Computed values

With PET-OMATPES (a learned potential that was trained on r2SCAN), at its own relaxed structure and not DFT's, we obtain for rock salt europium(II) oxide a volume of 15.9 Å³/atom. In the lab, it shows a volume of 17.01 Å³/atom (diffraction).

Calculations on 1T-NiTe2 (space group P-3m1) with r2SCAN+D4 yield a volume of 22.7 Å³/atom. Experiment gives NiTe2 (P-3m1) a volume of 22.94 Å³/atom (diffraction).

Calculations on Cs2CdSn3Se8 (space group P212121) with BEEF-vdW yield a volume of 38.2 Å³/atom. Experimentally, it has a volume of 33.44 Å³/atom (293 K, diffraction).

Calculations on LuAg2 (space group I4/mmm) with r2SCAN yield a volume of 20.1 Å³/atom.